Computed values

Formula, Symmetry, System, Functional, Remark, Volume [Å³ per atom], lab value
Bi2ZnSr3O9, #164, -, DFT-HSE06, -, 13.9, -
A15 PtMo3, #223, at 5 GPa, LAK, -, 15.8, PtMo3 (Pm-3n) at ambient pressure: volume 15.50 Å³/atom (diffraction)
ReV, #11, -, DFT-r2SCAN, -, 13.9, -
Pt5Cu3, P4/mmm, -, DFT-r2SCAN, -, 13.9, -
CsCl-type uranium monoantimonide, -, -, HSE03, -, 26.5, USb (Fm-3m): volume 29.66 Å³/atom (diffraction)
ZnZr5, #123, -, MS-PBEl, -, 21.8, -
Ir4CoY, #65, at 10 GPa, DFT-r2SCAN, -, 15.7, -
Nb3ScC2P2, #156, -, DFT-r2SCAN, -, 14.0, -
K2TeF2Cl4, #139, -, DFT-r2SCAN, -, 25.5, -
CaO6I2, #15, -, DFT-PBEsol, -, 15.1, CaO6I2 (P21/c): volume 15.66 Å³/atom (diffraction)
MoCu2Se4, #121, -, rev-vdW-DF2, -, 23.3, -
HfW2S8, P-3m1, -, HSE06+D3, doubtful: it relaxed to a cell whose proportions differ from the given one's by over 8%, 27.5, -
GaInCuTe4, #16, -, DFT (LDA), -, 29.6, -
NiMnSrSi2, #5, -, PET-OMat-S (machine-learned potential), -, 17.0, -
Fe2USi2, #139, +1.5% biaxial strain in the (001) plane, SevenNet-l3i5 (machine-learned potential), -, 14.7, -
Heusler TiCo2Sn, Fm-3m, +1.5% biaxial strain in the (110) plane, DFT-PBEsol, -, 13.8, unstrained TiCo2Sn (Fm-3m): volume 14.02 Å³/atom (diffraction)